DFT results

crystal & space group & case & method & volume [Å³/atom] & expt. \\
\hline
rhombohedral Bi$_{2}$Te$_{3}$ & R-3m & ε$_{biax}$ = -0.8% in the (0001) plane & GFN1-xTB (tight binding) & 30.1 & unstrained Bi2Te3 (R-3m): volume 33.87 Å³/atom (diffraction) \\
tetragonal AlSb & P4/nmm & - & optB88-vdW & 23.7 & AlSb (F-43m): volume 28.86 Å³/atom (diffraction) \\